formula	symmetry	system	measured	method	calculated band gap [eV]
Sc2NaInSe4	P2/m, no. 10	-	-	PBEsol	0.00
LuAl2	P6/mmm, no. 191	-	LuAl2 (Fd-3m): band gap = 0 eV (a metal, no gap)	PBEsol	0.00
Sr2ZrTiO6	P21/c	-	-	LDA	2.59
Sn2BiScSe2S3	Cm, no. 8	+3.6% biaxial strain in the (001) plane, other dimensions held	-	r²SCAN	0.77
MgSc2Pb2	P4/mbm	-	-	optPBE-vdW	0.00
Ta4RhAl	I422, no. 97	-	-	HSE06	0.00
Ti3Nb2Mo2	C2/m, no. 12	-	-	HSE06	0.00
ordered Cd0.5Hg0.25Zn0.25S	Pm, no. 6	+1.5% biaxial strain in the (001) plane	-	HSE06@PBE	1.66